First-principles data

ThNa2P2 [P-3m1] / HSE06 hybrid DFT / calculated smallest direct gap: 2.255 eV / shear modulus (Hill average): 33.52 GPa / Young's modulus (Hill average): 82.48 GPa / elastic constant C11: 114.3 GPa / elastic constant C12: 33.62 GPa / elastic constant C13: 28.94 GPa
SnCs2ClBr5 [I4mm] / DFT (PBEsol) / bulk modulus: 11 GPa
Lu3C2 [P-3m1] / DFT (PBEsol) / lowest optical phonon at the zone centre (negative if imaginary): 52.18 cm⁻¹
Ga2TeSe4 [I4/m] / SCAN+rVV10 / calculated band gap: 1.61 eV
CuAg2NTe4 [P-42c] / MACE-MPA-0 (machine-learned potential) / volume: 26.4 Å³ per atom
Y2C3N6 [R-3c], biaxially strained by +1.2% in the (0001) plane / PET-OMat-S (machine-learned potential) / energy relative to the unstrained cell: 1.316 meV/atom / mean in-plane stress, positive in tension: 1.062 GPa
CuTa [Pm-3m] / vdW-DF3-opt1 / calculated band gap: 0.00 eV
CuIrWTi [Pm] / SevenNet-0 (machine-learned potential) (remark: doubtful: it relaxed to a cell whose proportions differ from the given one's by over 8%) / formation energy: -0.29 eV per atom
Pd8PtCo2 [C2/m], keeping the Co2PtNi8 lattice / DFT (PBEsol) / magnetic moment: 0.51 μB per atom
Ga4AlInN6 [Cmmm], +0.8% uniaxial strain along [001] / HSE06 hybrid DFT / calculated smallest direct gap: 2.729 eV / energy relative to the unstrained cell: 0.522 meV/atom / uniaxial stress, positive in tension: 1.926 GPa
Sn4VS6Se4 [P3m1] / HSE06+D3(BJ) / magnetic moment: 0.07 μB per atom
Al3ScGa2N4P2 [Cm], biaxially strained by +1% in the (001) plane / HSE06 hybrid DFT / longest distance from Sc to its first shell of neighbours: 2.133 Å / strain normal to the (001) plane: -0.674 %
Pd3Pt9Al4 [Amm2] / r2SCAN meta-GGA / lattice constant a: 7.892 Å / lattice constant b: 7.730 Å / lattice constant c: 7.704 Å / density: 15.43 g/cm³ / mean distance to the nearest neighbour: 2.601 Å
Sn5STe4 [R3m], +3% biaxial strain in the (11-20) plane, other dimensions held / DFT (PBEsol) / mean distance to the nearest neighbour: 2.973 Å / shortest distance from Sn to its first shell of neighbours: 2.730 Å / longest distance from Sn to its first shell of neighbours: 3.459 Å
Pb4H6Cl10Si4 [P-1] / r2SCAN+D3(BJ) (remark: without LO-TO splitting) / highest zone-center phonon: 1808 cm⁻¹
SiH4 [C2/c] / PBEsol+D3(BJ) / onset of strong absorption (10 per μm): 5.898 eV / reflectance at 589 nm: 9.422 % / refractive index at 589 nm: 1.886 / extinction coefficient at 589 nm: 0.000 / refractive index at 193 nm: 3.078 / extinction coefficient at 193 nm: 0.908
NiCo2Ti3Si3 [Cm] / DFT (PBEsol) / formation energy: -0.44 eV per atom
AsCl5 [C2/m], at 0.5 GPa / DFT-LDA / calculated band gap: 0.83 eV
Cs5AuAs2 [R-3m] / MN15-L / electron effective mass: 0.43 electron masses
ZrSi3C2Ge2 [Cm], external pressure of 1.5 GPa / r2SCAN meta-GGA / volume: 14.8 Å³ per atom
SnPTe3 [P21/m], on the lattice of SnAsTe3 / DFT (PBEsol) / density of states within about 0.2 eV of the Fermi level: 0.434 states/eV per atom
MoTa2Se4Te2 [P-6m2] / TASK / density of states within about 0.2 eV of the Fermi level: 0.603 states/eV per atom
Mg2Pb3Se5 [R-3m], biaxially strained by +1% in the (11-20) plane / MACE-MPA-0 (machine-learned potential) / volume: 26.6 Å³ per atom
Ta2Li2SeTe3 [P3m1], external pressure of 4 GPa / r2SCAN meta-GGA / volume: 20.3 Å³ per atom
AlTa5 [C2/m] / PET-OMat-S (machine-learned potential) / volume: 18.0 Å³ per atom
baddeleyite-type TiO2, uniaxial [010] strain of +3% / DFT (PBEsol) / electron effective mass: 1.42 electron masses; vs measured: unstrained TiO2 (anatase, I41/amd): electron mass = 1 m_e (single crystal)
Hg2SnMg2Se5 [R3m] / r2SCAN meta-GGA / formation energy: -0.68 eV per atom
Cs2CuAuCl2Br4 [I4/mmm], -1% uniaxial strain along [100] / HSE06 hybrid DFT / lattice constant c: 11.24 Å / density: 4.545 g/cm³ / mean distance to the nearest neighbour: 2.650 Å / shortest distance from Br to its first shell of neighbours: 2.459 Å / longest distance from Br to its first shell of neighbours: 3.001 Å / mean transverse strain: 0.366 %
Ga5Al3P8 [Amm2] / HSE06 hybrid DFT / longest distance from Ga to its first shell of neighbours: 2.370 Å
Nb2CoLaO7Br [P4/mmm], biaxially strained by -1.5% in the (001) plane / HSE06 hybrid DFT / largest spin moment on one atom: 2.695 μB
CdSe [P42/mnm], biaxially strained by +4.5% in the (100) plane / r2SCAN meta-GGA / volume: 30.5 Å³ per atom; vs measured: unstrained CdSe (P63mc): volume = 28.05 Å³/atom (diffraction)
TiZrGeSi3 [C2], under uniaxial strain of +3.6% in the [001] direction, other dimensions fixed / r2SCAN meta-GGA / mean distance to the nearest neighbour: 2.667 Å / shortest distance from Ge to its first shell of neighbours: 2.634 Å / longest distance from Ge to its first shell of neighbours: 3.442 Å